Calculations on CsCr(CO3)2 in R-3 with r²SCAN+U yield a volume per atom of 14 A^3/atom.

Calculations on Rb2LiFeF6 in Fm-3m with r²SCAN yield a volume per atom of 14 A^3/atom. As measured, Rb2LiFeF6 (R-3m) has a volume of 14.37 Å³/atom (diffraction).

With r²SCAN+rVV10, we obtain for Bi3 Ga1 O6 in R3 a volume per atom of 14 A^3/atom.

Calculations on F6 K1 Mo1 Tl2 in Fm-3m with r²SCAN yield a volume per atom of 18 A^3/atom. Experiment gives it a volume of 18.09 Å³/atom (diffraction).

With r²SCAN, we obtain for Fe11 Si6 Zr2 in R-3m a volume per atom of 13 A^3/atom.

With GGA-PBE, we obtain for Au3 Sr7 in P63mc a volume per atom of 39 A^3/atom. Experiment gives Au3 Sr7 (P63mc) a volume of 38.00 Å³/atom (diffraction).

With r²SCAN, we obtain for Co3 Ge2 Mn2 Ni1 in I-42d a volume per atom of 12 A^3/atom.

Calculations on NaMn2O4 in P-1 with r²SCAN+U yield a volume per atom of 12 A^3/atom.